When MnSi2 (space group P4/mmm) is calculated with WC, the V/N is 13 Å³ per atom.
In the lab, TaAgO3 (R3c) shows a volume of 12.10 Å³/atom (diffraction). We ran DFT (r2SCAN) on TaAgO3 (space group R-3c) and found that its V/N is 12 Å³ per atom.